DFT results

Ti3BeO in Cmcm by DFT (r2SCAN) -> shear modulus 117 GPa, elastic modulus 283 GPa
MoB2O6 in Cm by DFT (r2SCAN) -> shear modulus 22 GPa, elastic modulus 58 GPa
VO2 in P21/c by DFT (r2SCAN) -> shear modulus 66 GPa, elastic modulus 175 GPa
Dy2MoO5 in C2/m by DFT (r2SCAN) -> shear modulus 74 GPa, elastic modulus 195 GPa
Fr3NaPt2BiSb3 in Pm by r2SCAN+rVV10 -> shear modulus 6 GPa, elastic modulus 16 GPa
Y2Fe3Ir in R-3m by DFT (r2SCAN) -> shear modulus 64 GPa, elastic modulus 163 GPa
ReMn in Pmc21 by DFT (r2SCAN) -> shear modulus 74 GPa, elastic modulus 198 GPa
Ca3Si4 in P63/m by DFT (r2SCAN) -> shear modulus 44 GPa, elastic modulus 107 GPa
Fe4SiAs3 in P63/mmc by DFT (r2SCAN) -> shear modulus 72 GPa, elastic modulus 178 GPa
CrSi2 in I4/mmm by DFT-PBEsol -> shear modulus 181.7 GPa, elastic modulus 423 GPa [experiment: CrSi2 (P6222): shear modulus 153.3 GPa (single crystal), Young's modulus 347 GPa]
Mg3TiO4 in P-3m1 by r2SCAN+U -> shear modulus 122 GPa, elastic modulus 294 GPa
Pt4Ga7 in P-43m by DFT (r2SCAN) -> shear modulus 9 GPa, elastic modulus 25 GPa
ordered Ge0.625Si0.375O2 in C2 by DFT (r2SCAN) -> shear modulus 31 GPa, elastic modulus 61 GPa
Mn5Co2Al in P4/nmm by DFT (r2SCAN) -> shear modulus 77 GPa, elastic modulus 190 GPa
Cs2SiP2 in Ibam by DFT (r2SCAN) -> shear modulus 8 GPa, elastic modulus 22 GPa
TiV4CrGa2 in P42/mcm by DFT (r2SCAN) -> shear modulus 76 GPa, elastic modulus 189 GPa